Calculated properties

Lu2Fe3Ru [P63/mmc, No. 194] / DFT (PBEsol) / bulk modulus B0 150 GPa
chalcopyrite ZnGeAs2 [I-42d] / r2SCAN+rVV10 / atomic volume 22 Å³/atom [lab value: volume = 22.40 Å³/atom (diffraction)]
(2 1 0) Ti2BC surface [Pmma, No. 51] / r2SCAN meta-GGA / specific surface energy 2.2 J/m2
(0 1 0) Cs3Au3Bi2 surface [Cmcm, No. 63] / r2SCAN meta-GGA / specific surface energy 0.2 J/m2
AuCrF7 [P-1, No. 2] / r2SCAN+U+rVV10 / maximum local moment m_max 1.56 Bohr magnetons / saturation magnetisation μ_0M_s 0.00 T / energy of the lowest non-ferromagnetic order relative to the ferromagnetic state -3 meV per magnetic atom
(1 1 0) TeO3 surface [Im-3, No. 204] / r2SCAN meta-GGA / specific surface energy 1.2 J/m2
Cu5FeRh6O13 [P-6m2, No. 187] / r2SCAN+U / enthalpy of formation -1.0 eV atom⁻¹
(11-24) CaAuAs surface [P63/mmc, No. 194] / r2SCAN+rVV10 / specific surface energy 0.9 J/m2
LiGaO2 [Pna21] / r2SCAN meta-GGA / atomic volume 11 Å³/atom [lab value: volume = 10.75 Å³/atom (diffraction)]
ordered MgAl2Zr0.5Ti0.5N4 [P1, No. 1] / r2SCAN meta-GGA / calculated band gap Eg 3.6 eV
SrZnS2 [Pnma, No. 62] / r2SCAN meta-GGA / total magnetic moment per atom 0.0 μB per atom
Au2HfS3 [R-3m, No. 166] / r2SCAN+rVV10 / ρ_calc 9.20 g/cc / signed distance to the hull of all other phases (positive above) 288 meV per atom / E_coh per atom 4.57 eV atom⁻¹ / density of states at the Fermi level 0.42 per eV per atom
(0 0 1) ZnMn4O5 surface [I4/m, No. 87] / r2SCAN+U / valence band maximum below the vacuum level 4.3 eV
Y5Ge [Pnma, No. 62] / r2SCAN meta-GGA / total magnetic moment per atom 0.4 μB per atom
CoPd5Si3 [Amm2, No. 38] / DFT (PBEsol) / ρ_calc 9.32 g/cc / signed distance to the hull of all other phases (positive above) 37 meV per atom / density of states at the Fermi level 0.44 per eV per atom
Cu3SnTe4 [I-42m, No. 121], NM calculation / r2SCAN+rVV10 / atomic volume 27 Å³/atom
(11-22) Nb2Mn3Al surface [P63/mmc, No. 194] / r2SCAN meta-GGA / specific surface energy 2.3 J/m2
Y2Sc2ZrP3 [I4mm, No. 107] / r2SCAN+rVV10 / atomic volume 20 Å³/atom
AgCu3MnTeO6 [C2, No. 5] / r2SCAN+U / ρ_calc 5.87 g/cc
L12-ordered NiPt3 / r2SCAN meta-GGA / total magnetic moment per atom 0.0 μB per atom
BAsO3Se [P21, No. 4] / r2SCAN+rVV10 / atomic volume 17 Å³/atom
Hg2CdTe2S [Cmc21, No. 36] / r2SCAN+rVV10 / modulus of elasticity in shear 14 GPa / Young's modulus 37 GPa
Sr4NiO5 [P-3m1] / r2SCAN+U / total magnetic moment per atom 0.0 μB per atom
Ag2CdAt4 [I-42m] / r2SCAN+rVV10 / enthalpy of formation -0.3 eV atom⁻¹